Calculated properties

γ-TiCu [P4/nmm], (100) surface, 6.2 Å film by RPBE → density of states within about 0.2 eV of the Fermi energy 1.150 states/eV per atom
Zn2SnSiN4 [Pc] by DFT (LDA) → effective mass of electrons 0.18 m_0
ordered InTe0.5Se0.25S0.25 [P3m1] by HSE06@PBE (remark: doubtful: the step to a band edge, which was taken from another method's bands, may not hold here) → calculated gap between the highest occupied and lowest unoccupied levels 0.000 eV
monoclinic InSe, 2D form, 3-layer by PBE+D3 → EA 4.1 eV [expt.: InSe (layered, R3m): electron affinity 4.45 eV (few layers)]
Ni2Cu3Al5 [P4/mmm] by SevenNet-0 (machine-learned potential) (remark: doubtful: it relaxed to a cell whose proportions differ from the given one's by over 8%; without LO-TO splitting) → maximum zone-center phonon frequency (no LO-TO splitting) 308 1/cm
Ag3Sb(100) slab [Pmmn], film 7.4 angstroms in thickness by PBEsol+D3 → density of states within about 0.2 eV of the Fermi energy 0.314 states/eV per atom
ordered Zr0.5Ti0.5S2(010) slab [P21/m], film 3.7 angstroms in thickness by DFT-PBEsol (remark: doubtful: it includes the strain energy of another functional's geometry) → surface energy γ 0.5 J m⁻²
ordered In0.5Ga0.5Se0.5Te0.5 [P3m1], 2D form, 2-layer by hybrid DFT (HSE06) → calculated band gap 1.8 eV
moncheite (PtTe2), I_Te center, 1 of 18 replaced by PBE+D3(BJ) (remark: doubtful: the average over energy may be far from the value at the Fermi level itself, and can even change the other way) → density of states within about 0.4 eV of the Fermi energy 0.414 states/eV per atom
ordered W0.5Mo0.5 [Pmm2], Zr_W center (site 3 of 4), 1 of 16 replaced by rev-vdW-DF2 (remark: doubtful: it includes the strain energy of another functional's geometry) → substitutional energy -0.3 eV
SrRu2As2 [I4/mmm] by DFT (r2SCAN) → density of states within about 0.2 eV of the Fermi energy 0.331 states/eV per atom
W4S3O5, V_O[0] center (site 4 of 4) in a sheet, 36 atoms/cell by DFT (r2SCAN) (remark: doubtful) → VBM depth below vacuum 5.3 eV
SbSeI [Pnma] by PBE+D3(BJ) → lattice parameter along the a axis 8.622 Å, cell parameter along the b axis 4.110 Å, c 10.41 Å [expt.: a = 8.708, b = 4.131, c = 10.422 Å (on the paper's own axes)]
LiBi(110) slab [P4/mmm], film 14.2 angstroms in thickness by DFT (r2SCAN) (remark: doubtful) → surface energy γ 0.4 J m⁻²
BN [I-4m2], B_N[0] center, biaxial ε∥ = -2% on (001), 32 atoms/cell by DFT-PBE → average displacement of first-nearest-neighbor atoms away from the defect site 0.093 Å, maximum host-atom displacement 0.149 Å
SnGe5(010) slab [Imm2], d_slab = 12.4 Å, hydrogen termination by DFT-PBEsol → EA 3.9 eV
wurtzite InN [P63mc], C_N center, 25% C doping, -1.5% biaxial strain in the (0001) plane by DFT-PBEsol → lattice parameter along the a axis 3.478 Å, c 5.912 Å, ⟨d⟩ from the doped site to its 4 NNs 2.195 Å, relative change in mean atomic volume 2.048 %
PbSnSTe(100) slab [Pmmn], film 8.7 angstroms in thickness by DFT-PBEsol → EA 3.9 eV
ZrMoTe8 [P422], V_Mo[0] center, 40 atoms/cell by DFT-PBE → average displacement of first-nearest-neighbor atoms away from the defect site -0.070 Å, maximum host-atom displacement 0.294 Å
cubic SrZrO3 [Pm-3m] by DFT (LDA) → lattice parameter along the a axis 4.103 Å, ρ_calc 5.454 g/cm³, average nearest-neighbor distance ⟨dNN⟩ 2.221 Å, Zr–neighbour distance averaged over the 6 closest atoms 2.051 Å [expt.: a = 4.154 Å (cubic perovskite), density 5.48 g/cm³ (cubic perovskite, pycnometry)]
AlTaN2O(010) slab [Cc], film 6.1 angstroms in thickness by DFT (r2SCAN) → VBM depth below vacuum 5.2 eV
Ti3CN2 [P-3m1], Mo_Ti center (next to 6 N), Mo doping level: 8.33% by DFT-PBE → density of states within about 0.4 eV of the Fermi energy 0.363 states/eV per atom
CoNiGeSi(100) slab [P21], film 9.1 angstroms in thickness by r2SCAN+rVV10 (remark: doubtful: it includes the strain energy of another functional's geometry) → surface energy γ 1.3 J m⁻²
NbMoCo4 [F-43m] by DFT-PBEsol → E_f -0.1 eV per atom